crystal	space group	system	theory	volume [Å³/atom]	measured
BaSrMo2O6	P4/mmm	-1% biaxial strain in the (110) plane	PET-OMat-S (machine-learned potential)	13.7	-
NaYNi2F8	I422, tetragonal	-	PBE+U	12.6	-
Fe2CoPd3Ni2	Pmmm	+1.5% biaxial strain in the (100) plane	EAM (force field)	12.9	-
Fe<sub>4</sub>Co<sub>3</sub>Ni	Pmm2	+1% biaxial strain in the (010) plane	EAM (force field)	11.5	-
Ta<sub>2</sub>Ru<sub>3</sub>Ni<sub>3</sub>	Pmmm	-	LAK	13.9	-
FeB-type lanthanum monosilicide	Pnma	-	r2SCAN	25.8	volume = 25.16 Å³/atom (diffraction)
PbHgS2	R-3m	-	r2SCAN	23.6	-
Sn<sub>2</sub>Ge<sub>2</sub>SSe<sub>3</sub>	Pm	+1.5% biaxial strain in the (001) plane	r2SCAN+rVV10	25.3	-
Al3PAs2	P3m1	+0.5% biaxial strain in the (0001) plane	GFN1-xTB (tight binding)	21.7	-
Co2ZnC	Fm-3m	-	PBE	9.8	-
ReFeAs	P-62m	at 5 GPa	MACE-MPA-0 (machine-learned potential)	13.2	-
SrIn<sub>2</sub>P<sub>2</sub>	P6<sub>3</sub>/mmc	-	PBEsol	25.7	volume = 25.86 Å³/atom (90 K, diffraction)